Compound  Space group  System  Functional  Remark  Result  measured
beta-Ga2O3  C2/m  -  revPBE+D3  of the electrons alone, at long wavelengths  index of refraction 2.04; n_max − n_min 0.0291  refractive index = 1.93
cubic perovskite barium iridate  -  -  revTPSS  -  lattice parameter a 4.023 Å  a = 4.101 Å (diffraction)
double perovskite Cs2TlAgBr6  -  -  PBEsol  -  average volume per atom 33.3 A^3/atom  -
sylvanite AgAuTe4  -  -  revPBE  the same as without the splitting, since it is a metal in revPBE  maximum phonon frequency at Γ with the non-analytical term correction 161 cm^-1  -
Ta5Ge3  No. 140  -  RPBE  -  formation energy per atom -0.34 eV per atom  -
hcp cobalt  No. 194  -  OFR2  -  lattice parameter a 2.458 Å; c-axis lattice parameter 3.976 Å  a = 2.51, c = 4.09 Å (hcp, 298 K)
Sr(NO3)2  Pa-3  -  PBE0  -  average volume per atom 13.4 A^3/atom  volume = 13.29 Å³/atom (173 K, diffraction)
NaSc(SeO3)2  Pnma  -  r2SCAN+D3  -  lattice parameter a 12.656 Å; cell parameter along the b axis 5.479 Å; c-axis lattice parameter 8.097 Å  a = 12.807, b = 5.465, c = 8.141 Å (298 K, diffraction, on the paper's own axes)
half-Heusler titanium nickel tin  -  -  r2SCAN+D3  -  longitudinal sound speed 5.80 km/s; transverse elastic wave velocity 3.28 km/s; Debye characteristic temperature 423 K  Debye temperature = 417 K (calorimetric, low-temperature specific heat)
GdIr2  Fd-3m  -  r2SCAN, corrected for spin-orbit coupling  -  formation energy per atom -0.84 eV per atom  formation enthalpy = -210 kJ/mol, or -0.71 eV/atom (powder, direct synthesis calorimetry)
NbSbO4  No. 33  -  revPBE+D3  -  theoretical VBM–CBM gap 2.70 eV  band gap = 3.1 eV (powder, diffuse reflectance)
Li2In2SiSe6  No. 9  -  optB88-vdW  -  lattice parameter a 12.781 Å; cell parameter along the b axis 7.397 Å; c-axis lattice parameter 12.743 Å; β angle 110.12 °  a = 12.621, b = 7.379, c = 12.58 Å (single crystal, 296 K, single-crystal diffraction, on the paper's own axes)
α-Sr3(PO4)2  R-3m  -  r2SCAN0  -  bulk modulus B 101 GPa  bulk modulus = 89.5 GPa (powder, room-temperature synchrotron XRD in multianvil press to 20 GPa)
α-zirconium  No. 194  -  revTPSS  -  longitudinal sound speed 4.71 km/s; transverse elastic wave velocity 2.33 km/s; Debye characteristic temperature 273 K  longitudinal speed of sound = 4.65 km/s (polycrystal, 293 K), transverse speed of sound = 2.25 km/s (polycrystal, 293 K), Debye temperature = 291 K (α (hcp))
zirconium trisulfide  No. 11  -  B3LYP  it relaxed far from the starting structure  theoretical minimum direct band gap 2.54 eV  smallest direct gap = 2.57 eV (ZrSe3 type, single crystal, E perpendicular to b, optical absorption)
orthorhombic lanthanum indate  -  -  r2SCAN+D3  -  average volume per atom 13.9 A^3/atom  volume = 13.97 Å³/atom (295 K, diffraction)
CeRu2Si2  No. 139  -  optB88-vdW  -  shear modulus (isotropic average) 73.8 GPa; isotropic Young's modulus 189 GPa; polycrystalline Poisson's ratio ν 0.281; elastic stiffness coefficient c11 243 GPa; elastic stiffness coefficient c12 138 GPa; elastic stiffness coefficient c13 83.7 GPa  C11 = 214.5 GPa (tetragonal ThCr2Si2-type, 300 K, elastic constants reported in earlier work), C12 = 67 GPa (tetragonal ThCr2Si2-type, 300 K, elastic constants reported in earlier work), C13 = 80.6 GPa (tetragonal ThCr2Si2-type, 300 K, elastic constants reported in earlier work)
Hf2SnC MAX phase  P63/mmc  -  LAK  -  shear modulus (isotropic average) 93.6 GPa; isotropic Young's modulus 231 GPa; polycrystalline Poisson's ratio ν 0.232; elastic stiffness coefficient c11 254 GPa; elastic stiffness coefficient c12 65.1 GPa; elastic stiffness coefficient c13 98.8 GPa  Young's modulus = 237 GPa
pyrite iron disulfide  No. 205  -  HSE06  -  Debye characteristic temperature 727 K  Debye temperature = 630 K (representative value)
Na3Li(SO4)2·6H2O  No. 161  -  SCAN  -  average volume per atom 9.3 A^3/atom  -
ordered In0.5Al0.5P  No. 122  -  PBE  -  formation energy per atom -0.44 eV per atom  -
Hg7InS6Cl5  P-1  -  revPBE+D3  -  average volume per atom 25.0 A^3/atom  volume = 25.02 Å³/atom (293 K, diffraction)
alpha-potassium ytterbium tungstate  -  -  rVV10  -  formation energy per atom -2.62 eV per atom  -
cubic perovskite potassium tantalate  -  -  r²SCAN  -  bulk modulus B 211 GPa  bulk modulus = 230 GPa
natisite-type Li2TiGeO5  -  -  revPBE+D3  -  high-frequency dielectric constant 3.72  -
Fe3Al  Fm-3m  -  vdW-DF3-opt2  -  elastic stiffness coefficient c33 230 GPa; elastic stiffness coefficient c44 148 GPa; elastic stiffness coefficient c66 148 GPa  C44 = 131.7 GPa (DO3)
ferroelectric lithium niobate  -  on the r2SCAN structure  r2SCAN with independent particles and HSE06's gap, at long wavelengths  -  index of refraction 2.17; n_max − n_min 0.0972  refractive index = 2.2 (at 1550 nm), size of the birefringence = 0.0898 (single crystal, at 650 nm)
rock-salt MnO  Fm-3m  -  vdW-DF3-opt2  in its own antiferromagnetic order  magnetization M 0.00 μ_B/atom  -
EuBiW2O9  No. 62  on the r2SCAN structure  PBE0  -  theoretical VBM–CBM gap 3.59 eV  -
monoclinic hafnium oxide  No. 14  -  r2SCAN+D3  -  average volume per atom 11.4 A^3/atom  volume = 11.53 Å³/atom (diffraction)
barium manganite  No. 186  -  HSEsol  -  theoretical VBM–CBM gap 3.99 eV  -
manganese orthosilicate  No. 62  -  r2SCAN+D4  -  local spin moment on Mn 4.20 μ_B  ordered moment = 2.56 μB (tephroite, single crystal, for Mn, 20 K, M1 site, antiferromagnetic component, in applied magnetic field, polarized neutron diffraction)